Computed values

formula & space group & system & theory & remark & result & experimental value \\
\hline
Mg2BN2Br & C2/c & - & SCAN+rVV10 & - & atomic volume 15 Å³ per atom & - \\
rhombohedral Cs$_3$TlF$_4$ & R3m & -1% biaxial strain in the (0001) plane & TM & - & calculated smallest valence-to-conduction band gap at the same k-point 4.499 eV & - \\
rhombohedral MgCdZnS$_3$ & R3m & - & HSE06 hybrid DFT & - & formation energy -1.1 eV per atom & - \\
BaCu2Te2 & P-3m1 & - & BEEF-vdW & - & wavenumber of the lowest-lying optical phonon at the Brillouin zone centre (negative if imaginary) 35.83 cm^-1 & - \\
hexagonal VPtGa & P6$_3$/mmc & - & HSE06 hybrid DFT & not the ground state; doubtful & formation energy -0.6 eV per atom & - \\
tetragonal PdCo$_8$ & I4/mmm & - & r2SCAN+rVV10 & - & atomic volume 11 Å³ per atom & - \\
trigonal InAl$_2$PAs$_2$ & P3m1 & +2% uniaxial strain along [0001] & GGA-PBEsol & - & atomic volume 24 Å³ per atom & - \\
W3Ge4Si2 & C222 & - & PET-MAD-S 1.6 (machine-learned potential) & - & wavenumber of the lowest-lying optical phonon at the Brillouin zone centre (negative if imaginary) 121.6 cm^-1 & - \\
Hf3TiIn & Imm2 & - & GGA-PBEsol & - & atomic volume 21 Å³ per atom & - \\
orthorhombic FeAl & Imma & +3% biaxial strain in the (001) plane & r2SCAN+rVV10 & - & atomic volume 13 Å³ per atom & unstrained FeAl (Pm-3m): volume 12.32 Å³/atom (diffraction) \\
hexagonal InAl$_3$Se$_4$ & P6$_3$mc & at 1.5 GPa & CHGNet 0.3.0+D3(BJ) (machine-learned potential) & without LO-TO splitting & highest phonon wavenumber at q = 0 (without LO–TO splitting) 453 cm^-1 & - \\
orthorhombic LaTaO$_4$ & - & -3% biaxial strain in the (100) plane & SG4 & - & strain energy per atom 17.50 meV per atom; average of the two in-plane principal stresses (tension taken as positive) -6.866 GPa & - \\